* K2TaBiO6 [Fm-3m, #225]: GGA-PBEsol atomic volume 13.5 A^3/atom
* GeBi2Te4 [R-3m, #166]: vdW-DF-cx atomic volume 32.5 A^3/atom [measured: volume 29.61 Å³/atom (diffraction)]